Calculated properties

| Crystal | Space group | System | Functional | Remark | Theoretical smallest direct gap [eV] | observed |
|---|---|---|---|---|---|---|
| hexagonal BN | - | - | GW (G0W0 from PBEsol) | - | 5.140 | BN (hexagonal layered, P63/mmc): smallest direct gap = 6.36 eV (film, 300 K, photocurrent excitation spectroscopy) |
| LaNaTi2O6 | #123 | - | HSE03 | - | 3.421 | - |
| Li2TaNbO6 | #146 | +2.25% shear strain between [11-20] and [0001] | DFT-PBEsol | - | 3.392 | - |
| tetragonal BaTiO3 | P4mm | -2% biaxial strain in the (001) plane | DFT-PBEsol | - | 2.416 | unstrained BaTiO3 (P4mm): smallest direct gap = 3.05 eV (298 K, optical absorption) |
| ZnLu2S4 | - | sheet | DFT-HSE06 | - | 0.648 | - |
| InGaSSe | P3m1 | +3.6% biaxial strain in the (0001) plane, other dimensions held | HSE06@PBE | - | 0.329 | - |
| SrCo2ZrO6 | #123 | at 12 GPa | rSCAN | doubtful: the gap is so narrow that the bands may be crossed or inverted | 0.114 | - |
| antifluorite Li2Te | - | at 0.5 GPa | HSE06@PBE | - | 4.005 | - |
| CdHgZn2Te4 | #8 | +3% uniaxial strain along [010] | PBE+D3(BJ) | - | 0.300 | - |
| BaAg2S2 | #164 | +3% biaxial strain in the (10-10) plane, other dimensions held | DFT-PBE | - | 0.824 | - |
| GeSnO2 | P21/m | - | HSE06@PBE | - | 2.876 | - |
| BiSbSe3 | #9 | - | mBJ | - | 1.116 | - |
| B2PN | #115 | -1.6% biaxial strain in the (001) plane | DFT-PBEsol | - | 0.279 | - |
| Sc3Y2AlN6 | #156 | on the lattice of Sc3In2AlN6 | DFT-r2SCAN | - | 3.054 | - |
| ordered KCl0.5Br0.5 | #123 | at 1.5 GPa | B3LYP | - | 6.382 | - |
| InBP2 | #115 | - | DFT-r2SCAN | - | 0.704 | - |